Simulation summary

HSE06@PBE gives the (11-20) surface of TlInS2-II (space group R-3m) (5.8 Å film) a calculated energy band gap of 1.60 eV. Experiment gives bulk TlInS2 (C2/c) a band gap of 2.2 eV (indirect).

HSE06@PBE gives the (11-20) surface of trigonal Mg3HgSTe3 (space group P3m1) (8.9 Å film) a calculated energy band gap of 2.44 eV.

HSE06@PBE gives rhombohedral ordered GaTe0.5S0.5 (space group R3m) a calculated energy band gap of 1.13 eV.

WC predicts that the (110) surface of cubic V2WTi (space group Fm-3m) (8.7 Å film) has a calculated energy band gap of 0.00 eV.

HSE06 gives rhombohedral MoAsF (space group R3m) a calculated energy band gap of 1.86 eV.

rSCAN gives A7 Sb a calculated energy band gap of 0.00 eV. Measurements on Sb (amorphous) find a band gap of 0.1 eV.

r²SCAN gives the (11-20) surface of trigonal ordered Si0.5Sn0.5 (space group P3m1) (8.5 Å film, hydrogen-capped) a calculated energy band gap of 1.44 eV.

LDA gives VTeSe (space group P3m1) a calculated energy band gap of 0.00 eV.

HSE06@PBE predicts that the (001) surface of monoclinic ordered Hf0.5Zr0.5O2 (space group P2_1/c) (10.7 Å film) has a calculated energy band gap of 5.42 eV.

GGA-PBEsol predicts that the (11-20) surface of hexagonal ZnTe (space group P6_3mc) (8.6 Å film) has a calculated energy band gap of 2.12 eV. Measurements on ZnTe (P63mc) find an optical gap of 3.13 eV (nanostructure, 1.5 nm, (11-20) face, UV-Vis absorption).

GGA-PBEsol gives the (10-10) surface of hexagonal RbZnBr3 (space group P6_3/mmc) (6.4 Å film) a calculated energy band gap of 3.37 eV.

GGA-PBEsol gives monoclinic AgCu2Al3 (space group P2/m) a calculated energy band gap of 0.00 eV.

rev-vdW-DF2 gives α-TiO (space group C2/m) a calculated energy band gap of 0.00 eV.

HSE03 predicts that a sheet of GaNbS2Se2 (space group Pm) (1 layer) has a calculated energy band gap of 0.48 eV.

GLLB-SC predicts that orthorhombic MgSiP2 (space group Pna2_1) has a calculated energy band gap of 3.12 eV. Experimentally, MgSiP2 (chalcopyrite, I-42d) has a band gap of 2.34 eV (UV-vis-NIR transmittance).

HSE06@PBE gives WZ GaAs a calculated energy band gap of 1.15 eV. Experimentally, GaAs (F-43m) has a band gap of 1.4 eV (300 K).

GGA-PBE predicts that the (11-20) surface of trigonal HfTiTaN3 (space group P3m1) (7.7 Å film) has a calculated energy band gap of 0.00 eV.

GGA-PBE gives tetragonal WCrN2 (space group I4mm) a calculated energy band gap of 0.00 eV.

WC gives the (110) surface of orthorhombic AgTaS3 (space group Cmcm) (9.7 Å film) a calculated energy band gap of 0.27 eV.

GGA-PBE gives tetragonal ordered Ta2Se0.5S0.5 (space group P4mm) a calculated energy band gap of 0.00 eV.

GGA-PBEsol gives the (100) surface of orthorhombic Nb2WRuN3 (space group Imm2) (8.4 Å film) a calculated energy band gap of 0.00 eV.

HSE06 predicts that the (010) surface of CdZnO2 (space group Cm) (8.5 Å film) has a calculated energy band gap of 2.15 eV.

LDA predicts that a (0001)-oriented film of MgTiO3 (about 9 Å thick, with Sn for the outermost Mg) has a calculated energy band gap of 2.84 eV.

AM05 gives the (010) surface of orthorhombic CrFeTe2 (space group Imm2) (17.1 Å film) a calculated energy band gap of 0.00 eV.